First-principles data

crystal & space group & theory & remark & formation energy [eV/atom] & expt. \\
\hline
CoInCu & P3m1 & DFT-r2SCAN & doubtful: it includes the strain energy of another functional's geometry & 0.38 & - \\
cubic CaTiO3 & Pm-3m & DFT-PBE & - & -3.08 & CaTiO3 (Pnma): formation enthalpy -1661 kJ/mol, or -3.442 eV/atom (298 K, Kubaschewski's thermochemical tables) \\
InGaN2 & P3m1 & PW91 & - & -0.14 & - \\
Ta$_{2}$Co$_{3}$Ga & P6$_{3}$/mmc & DFT-PBE & - & -0.28 & - \\
PtNiSi$_{2}$ & Pmn2$_{1}$ & DFT-PBE & - & -0.58 & - \\
HgZn$_{3}$S$_{4}$ & P3m1 & DFT-PBEsol & - & -0.65 & - \\
Pb7SSe3Te3 & Cm & vdW-DF-cx & doubtful: it includes the strain energy of another functional's geometry & -0.53 & - \\
Y3Sc2InN6 & Pm & DFT-PBEsol & - & -1.57 & - \\
Hf$_{4}$ZrCN$_{4}$ & R3m & LAK & doubtful: it includes the strain energy of another functional's geometry & -1.68 & - \\
CdGeAs2 & Aem2 & PET-OMAD-S (machine-learned potential) & - & -0.03 & CdGeAs2 (I-42d): formation enthalpy -64.8 kJ/mol \\
HfTiO$_{4}$ & R$\bar{3}$m & WC & doubtful: it includes the strain energy of another functional's geometry & -3.16 & HfTiO4 (orthorhombic alpha-PbO2 type, disordered, Pbcn): formation enthalpy -3.513 eV/atom (powder, 298 K, oxide-melt solution calorimetry with tabulated oxide enthalpies) \\
CaZnO2 & P3m1 & DFT-PBEsol & - & -2.09 & - \\
CoNi3Si4 & Pm & SevenNet-l3i5 (machine-learned potential) & - & -0.52 & - \\
In$_{2}$Ag$_{3}$Bi$_{2}$ & C2/m & DFT-PBEsol & doubtful: it includes the strain energy of another functional's geometry & 0.10 & - \\
YGa3N4 & Pmmm & DFT-PBEsol & - & -0.49 & - \\
GeCr2O4 & Fd-3m & DFT-PBE & not the ground state & -1.60 & - \\
ThSbSe & P4/nmm & DFT-PBEsol & - & -1.30 & - \\
W$_{2}$PtNi & Pmmm & DFT-PBEsol & - & -0.08 & - \\
Cu3Au-type Au$_{3}$Li & - & PET-OMat-S (machine-learned potential) & - & -0.38 & - \\
In$_{2}$PSb & R3m & MACE-MPA-0 (machine-learned potential) & - & -0.12 & - \\
TlCl & Cmcm & SCAN & - & -1.12 & TlCl (Pm-3m): formation enthalpy -204.1 kJ/mol (298 K) \\
In$_{2}$PAs & R3m & PET-OMat-S (machine-learned potential) & - & -0.23 & - \\
Ti$_{4}$Pd$_{7}$Ge$_{6}$ & Im$\bar{3}$m & PW91 & doubtful: it includes the strain energy of another functional's geometry & -0.49 & - \\
cubic ScHg3C & #221 & DFT-PBEsol & - & 0.54 & - \\
CoRuV4 & P4/mmm & AM05 & doubtful: it includes the strain energy of another functional's geometry & 0.44 & - \\
Ba2LiInO4 & P4/mmm & DFT (LDA) & doubtful: it includes the strain energy of another functional's geometry & -2.51 & - \\
CoCuC2 & Amm2 & DFT (LDA) & doubtful: it includes the strain energy of another functional's geometry & 0.79 & - \\
PbSi$_{4}$C$_{3}$Ge$_{2}$ & R3m & r2SCAN+rVV10 & doubtful: it includes the strain energy of another functional's geometry & 0.12 & - \\
SrAl2ZrO6 & I-42m & rSCAN & - & -3.30 & - \\
Ta$_{3}$Cu & Pm$\bar{3}$m & DFT-r2SCAN & - & 0.17 & - \\
Ag$_{2}$SnWO$_{6}$ & R$\bar{3}$ & DFT-r2SCAN & - & -1.50 & - \\
MgPbGe$_{2}$N$_{4}$ & Cm & DFT (LDA) & doubtful: it includes the strain energy of another functional's geometry & -0.38 & - \\